Simulation summary

Q: What does r²SCAN give for V3B2 [P4/mbm]?
A: The resistivity rise at 300 K is 0.48 % per K, the resistivity at 77 K is 0.33 μΩ cm, the resistivity of 8nm wire along best of three axes at 300 K is 20 μΩ cm, the current weighted mean free path at 300 K is 15 nm, the Drude lifetime at 300 K is 30 fs and the electronic thermal conductivity by Wiedemann Franz at 300 K is 75 W/(m K).

Q: What does r²SCAN give for NiCaGe2 [Cmcm]?
A: The electron phonon coupling lambda is 0.43, the three lowest branches share of lambda is 35 %, the superconducting temperature is 0.44 K, the superconducting temperature anisotropic is 0.64 K, the superconducting temperature by McMillan's formula is 0.52 K and the superconducting temperature by Allen and Dynes formula is 0.52 K.

Q: What does r²SCAN give for Sc2S3 [Fddd]?
A: The rms displacement at 298 K (Sc, a) is 0.089 Å, the rms displacement at 298 K (Sc, b) is 0.087 Å, the rms displacement at 298 K (Sc, c) is 0.083 Å, the rms displacement at 298 K (S, a) is 0.086 Å, the rms displacement at 298 K (S, b) is 0.084 Å and the rms displacement at 298 K (S, c) is 0.084 Å.

Task: estimate the r²SCAN result for 1T-IrTe2.
Answer: plasma energy (a) 5.2 eV and plasma energy (c) 3.7 eV
Experimentally, IrTe2 (P-3m1) has a plasma energy of 4.84 eV (roughly, in the basal plane, at 300 K, by optical reflectance, on a single crystal).

Q: What does r2SCAN+U and HSE06 give for Ca5Co2Sc2O12 [C2] (remark: signs depend on the cell's orientation)?
A: The piezoelectric strain coefficient (d34) is 2.0 pC/N and the piezoelectric strain coefficient (d36) is -1.0 pC/N.

Task: estimate the r²SCAN result for delta-Ni2Al3 [P-3m1].
Answer: percent change of axes for 1 percent of volume (a) 0.34 and percent change of axes for 1 percent of volume (c) 0.31

Q: What does r2SCAN + spin-orbit coupling give for holes in defect chalcopyrite HgAl2Se4 [I-4]?
A: The Seebeck coefficient at 900 K (doping 1e+18 per cm³) is 808 μV/K, the Seebeck coefficient at 900 K (doping 1e+19 per cm³) is 610 μV/K, the Seebeck coefficient at 900 K (doping 1e+20 per cm³) is 412 μV/K and the Seebeck coefficient at 900 K (doping 1e+21 per cm³) is 218 μV/K.

Q: What does r²SCAN give for La4O4SeS2 [Amm2]?
A: The highest polar longitudinal frequency is 515 cm-1.

Q: What does r2SCAN and r2SCAN+rVV10 give for BaBS3 [P1]?
A: The refractive indices for light polarised (at θ = 76° from z and φ = 20° from x) is 1.915, the refractive indices for light polarised (at θ = 23° from z and φ = −105° from x) is 2.124 and the refractive indices for light polarised (at θ = 72° from z and φ = 114° from x) is 2.264.

Q: What does HSE06 + spin-orbit coupling give for holes in KYW2O8 [C2/c] (remark: The holes are so heavy that they may hop rather than move in bands, which the calculation assumes)?
A: The Seebeck coefficient at 600 K (doping 1e+18 per cm³) is 800 μV/K, the Seebeck coefficient at 600 K (doping 1e+19 per cm³) is 602 μV/K, the Seebeck coefficient at 600 K (doping 1e+20 per cm³) is 403 μV/K and the Seebeck coefficient at 600 K (doping 1e+21 per cm³) is 206 μV/K.

Task: estimate the r²SCAN result for RhCuSiS4 [Imma].
Answer: rms displacement at 298 K (Si, a) 0.070 Å, rms displacement at 298 K (Si, b) 0.078 Å, rms displacement at 298 K (Si, c) 0.066 Å, rms displacement at 298 K (S, a) 0.068 Å, rms displacement at 298 K (S, b) 0.068 Å and rms displacement at 298 K (S, c) 0.066 Å

Q: What does r2SCAN+U give for Zr2CoNaF11 [C2/m] (remark: has imaginary modes; without LO-TO splitting)?
A: The top optical phonon is 629 cm-1.